UCoP2 in P4/nmm
functional: HSE06
electronic density of states near the Fermi level (within about 0.2 eV): 0.451 states/eV per atom
spin polarisation near the Fermi level: 18.35 %
largest atomic spin magnetic moment: 1.599 μB

Nb1 Pt1 Si1 in Pnma, (001) face, 3.7 Å film
functional: r2SCAN+rVV10
electronic density of states near the Fermi level (within about 0.2 eV): 0.670 states/eV per atom

Al3 Cu2 Sc1 in P6/mmm
functional: OFR2
electronic density of states near the Fermi level (within about 0.4 eV): 0.302 states/eV per atom

Ir2 O12 Y5 in C2/m
functional: HSE06
remark: doubtful: the cell isn't fully relaxed
computed E_gap: 0.28 eV

Cu2ZnGeSe4 in Fmm2
functional: HSE06
computed E_gap: 0.86 eV
experimental value: Cu2ZnGeSe4 (I-4): band gap 1.38 eV (powder, diffuse reflectance)

Mg1 O4 V2 in I4₁/amd, Na dopant on a Mg site, 1 in 4
functional: r2SCAN
remark: not the ground state
electronic density of states near the Fermi level (within about 0.4 eV): 0.452 states/eV per atom
spin polarisation near the Fermi level: 99.70 %
total magnetization of the cell: 15 μB
largest atomic spin magnetic moment: 1.538 μB

Zr3Sc3Sn2 in Fmmm
functional: vdW-DF-cx
remark: doubtful: it includes the strain energy of another functional's geometry
formation energy per atom: -0.44 eV atom⁻¹

Fe2CoNi4 in R3m, (11-20) surface, 4.9 Å film
functional: r2SCAN
computed E_gap: 0.00 eV

ordered Zn₀.₃Cd₀.₁Hg₀.₆S₀.₄Te₀.₆ in Pm
functional: HSE06
remark: doubtful: it includes the strain energy of another functional's geometry
energy of mixing ΔE_mix (reference states: Cd₂Hg₃S₂Te₃ and Zn₂Hg₃S₂Te₃, both in space group R3m): 10.80 meV/atom

Pd2 Te3 in R-3m
functional: HSE06
electronic density of states near the Fermi level (within about 0.2 eV): 0.313 states/eV per atom

Mg4IrCu in P4/mmm, (110) surface, 9.1 Å film
functional: HSE06
electronic density of states near the Fermi level (within about 0.2 eV): 0.354 states/eV per atom

chalcopyrite Ga₀.₅Al₀.₅As, neutral antisite Ga on the Al sublattice, 40-atom cell, from the pure elements
functional: rMS-RPBEl
remark: doubtful: it includes the strain energy of another functional's geometry
formation enthalpy: 0.36 eV

scheelite-type UGeO₄
functional: MVS
largest atomic spin magnetic moment: 1.999 μB

Co1 Pt2 in P-62m, (10-10) face, 6.3 Å film
functional: PBEsol
mean nearest-neighbour (NN) spacing: 2.557 Å
film thickness measured between the outermost atomic centers: 4.511 Å
minimum interatomic distance: 2.484 Å

K2PdS2 in Immm, (100) surface, 10.8 Å film
functional: LDA
remark: doubtful: it includes the strain energy of another functional's geometry
surface energy γ: 0.96 J/m^2

Cu1 O1 Rb1 in I4/mmm, Ra dopant on a Rb site, 1 in 12
functional: r2SCAN+D4
remark: doubtful
total magnetization of the cell: 0.333 μB
largest atomic spin magnetic moment: 0.007 μB

Ag1 Ir3 Sn4 Sr2 in P-4m2, Cd dopant on an Ag site, 1 in 4
functional: BEEF-vdW
electronic density of states near the Fermi level (within about 0.4 eV): 0.613 states/eV per atom

Ca1 La2 Ni2 in Cmmm, (110) face, 12.1 Å film
functional: r2SCAN+rVV10
surface energy γ: 1.02 J/m^2

NiAs-type SnCu
functional: r2SCAN+rVV10
electronic density of states near the Fermi level (within about 0.4 eV): 0.283 states/eV per atom

N3 Ti5 V1 in Cmmm, C dopant on a N site (site 4 of 4), 1 in 12
functional: SOGGA11
electronic density of states near the Fermi level (within about 0.4 eV): 0.582 states/eV per atom

C1 Nb1 Se2 Ta1 in Cm
functional: HSE06+D3(BJ)
formation energy per atom: -0.94 eV atom⁻¹

Pb3Sn2S4Se in I4mm, (100) surface, 8.3 Å film
functional: PBEsol
E_vac − E_CBM: 3.54 eV

Ge1 Sc2 Se4 in I4₁/amd, Pb dopant on a Ge site, 1 in 4
functional: LDA
computed largest gap near E_F: 0.630 eV
computed energy of the lowest unoccupied state relative to the highest occupied state: 0.630 eV

hexagonal cesium trichlorovanadate(II), (11-20) face, 10.8 Å film
functional: PET-OMat-S+D3(BJ) (machine-learned potential)
remark: not the ground state
surface energy γ: 0.28 J/m^2

wolframite-type gallium orthotantalate in P2/c, (001) face, 9.9 Å film
functional: HSE06
E_vac − E_CBM: 3.43 eV

ordered Al₀.₇₅Ga₀.₂₅GeSe in Pm
functional: PBEsol+D3(BJ)
remark: doubtful: it includes the strain energy of another functional's geometry
energy of mixing ΔE_mix (reference states: GaGeSe and AlGeSe, both in space group R-3m): -1.751 meV/atom

Ag2 Au1 Sn1 in P4/mmm, neutral antisite Ag on the Au sublattice, 32-atom cell, from the pure elements
functional: HSE06
remark: doubtful: it includes the strain energy of another functional's geometry
formation enthalpy: 0.16 eV

B2 Os3 U1 in P6/mmm
functional: optB86b-vdW
electronic density of states near the Fermi level (within about 0.4 eV): 0.771 states/eV per atom
spin polarisation near the Fermi level: 21.24 %
largest atomic spin magnetic moment: 1.260 μB

Mg1 Pb1 Se3 Sn1 in P3m1, (11-20) face, 8.3 Å film
functional: PET-OMAD-S (machine-learned potential)
surface energy γ: 0.35 J/m^2

Al1 Co1 Ir4 Pt6 in Amm2
functional: r2SCAN
remark: not the ground state
mean bond length at the Co site for 12-fold coordination: 2.716 Å

Fe1 O8 Sb1 Sr4 in Cmmm, N dopant on an O site (next to 1 Fe), 1 in 16
functional: GW (G₀W₀@r2SCAN)
remark: not the ground state
computed largest gap near E_F: 2.858 eV
computed energy of the lowest unoccupied state relative to the highest occupied state: 2.858 eV

Cu1 Hf1 Si4 Zr1, thin (001)-oriented layer, about 7 Å thick (on the ordered crystal's own axes)
functional: HISS
computed E_gap: 0.00 eV